DFT results

| Crystal | Space group | System | Method | Calculated minimum direct band gap [eV] | experimental value |
|---|---|---|---|---|---|
| SnSiO4 | C2 | - | PBE | 2.449 | - |
| Bi2PbSe4 | - | atomically thin sheet | HSE06@PBE | 1.543 | - |
| 2H-MoTe2 | P63/mmc | at 1.5 GPa | HSE06@PBE | 1.491 | MoTe2 (P63/mmc) at ambient pressure: smallest direct gap 1.03 eV (room-temperature photoluminescence) |
| WZrO5 | I4mm | - | r2SCAN | 1.819 | - |
| ordered AlP0.25As0.75 | P-43m | - | PBEsol+SOC | 1.138 | - |
| Ga3PAs2 | P3m1 | -1.5% (0001) biaxial strain | HSE06@PBE | 1.425 | - |
| Ge2SSe | Pmn21 | +1.6% biaxial strain in the (010) plane | HSE06@PBE | 1.612 | unstrained Ge2SSe (alloy, Pnma): smallest direct gap 1.38 eV (polarised absorption and photoreflectance) |
| Pb2ScTaO6 | Pmm2 | - | rev-vdW-DF2 | 2.746 | - |